Computed values

Co2Si (Pnma)
functional: r2SCAN+D3
lattice constant a: 4.821 Å
lattice constant b: 3.689 Å
lattice constant c: 6.935 Å
experiment: a = 4.906, b = 3.729, c = 7.09 Å (powder, Guinier X-ray diffraction, on the paper's own axes)

NaGe3P3 (Pmc21)
functional: PBEsol
formation energy: -0.2 eV/atom